Rb3RhCl7 in P4/mbm
functional: r2SCAN+rVV10
maximum local spin magnetic moment μ_spin within a sphere: 0.56 μ_B
energy of the most stable non-altermagnetic spin configuration with respect to the most stable altermagnetic one: -11 meV per magnetic atom

Na3FeB4O9 in P21/m
functional: r2SCAN+U
distance to the convex hull: 0.0 meV/atom
volumetric mass density: 2.82 g/cc

pyrite-type cobalt ditelluride
functional: r2SCAN
remark: metallic, and in good metals electrons carry most of the heat
K/G: 1.43
compressional wave velocity: 4.13 km s⁻¹
v_t: 2.49 km s⁻¹
average acoustic velocity: 2.75 km s⁻¹
characteristic Debye temperature Θ: 294 K
theoretical minimum κ_L: 0.65 W/(m·K)
expt.: CoTe2 (Pnnm): Debye temperature 273 K (from heat capacity below 7 K, on a single crystal)

C18H22MgO14 in P-1
functional: r2SCAN+rVV10
volume: 8.7 Å³/atom

Y2Fe7B3 in P6/mmm
functional: r2SCAN
average volume of yttrium atoms by Bader partitioning: 14.3 Å³
average volume of iron atoms by Bader partitioning: 13.0 Å³
average volume of boron atoms by Bader partitioning: 10.3 Å³

RbMgPO4 (rubidium magnesium phosphate) in Pna2_1
functional: r2SCAN
CBM effective mass: 0.50 m_e

Hf2CuIn in I4/mmm
functional: r2SCAN
volume: 18.9 Å³/atom

ordered Sn0.75Ge0.25Te in R3m
functional: r2SCAN
r2SCAN E_g w/o SOC: 0.26 eV

ZrNiAl3 in Pnma
functional: r2SCAN
remark: metallic, and in good metals electrons carry most of the heat
K/G: 1.62
compressional wave velocity: 6.90 km s⁻¹
v_t: 4.01 km s⁻¹
average acoustic velocity: 4.45 km s⁻¹
characteristic Debye temperature Θ: 528 K
theoretical minimum κ_L: 1.3 W/(m·K)

Ba2MgAu7 in P-4m2
functional: r2SCAN
density of electronic states at ε_F: 0.43 per eV per atom

MnRhBi3 in Cmmm
functional: r2SCAN+rVV10
stiffness matrix element C11: 114 GPa
stiffness matrix element C12: 31.6 GPa
stiffness matrix element C13: 57.9 GPa
stiffness matrix element C22: 50.7 GPa
stiffness matrix element C23: 20.6 GPa
stiffness matrix element C33: 83.6 GPa

Pd8PtAs2 in C2/m
functional: r2SCAN
bare Drude plasma energy: 3.43 eV
unscreened plasma energy (minimum over polarisation directions): 2.97 eV
−ε_1/ε_2 at 633 nm: 0.39
solar-weighted absorptance of an optically thick sample: 35 %
daylight transmittance of a 10 nm film: 24 %
spectral width of the indefinite-permittivity range: 0.00 eV

La3Mg3Pt2In in P-62m
functional: r2SCAN
λ at the reflectance dip: 400 nm
minimum reflectance of the dip: 42 %

NaTl2MnCl6 in I4/m
functional: r2SCAN+U+rVV10
nearest-neighbour bond length d(Mn–Cl): 2.30 Å
nearest-neighbour bond length d(Na–Cl): 2.68 Å
nearest-neighbour bond length d(Tl–Cl): 3.27 Å

MgVSiO5 in Cc
functional: r2SCAN+U
V 3d PDOS per atom integrated over occupied states: 2.9
occupied V 3d band centre relative to the VBM: -3.61 eV
Si 3p PDOS per atom integrated over occupied states: 0.9
occupied Si 3p band centre relative to the VBM: -5.62 eV
O 2p PDOS per atom integrated over occupied states: 5.1
occupied O 2p band centre relative to the VBM: -4.02 eV

Hf2Co3Sn2 in R3m
functional: r2SCAN
maximum local spin magnetic moment μ_spin within a sphere: 1.39 μ_B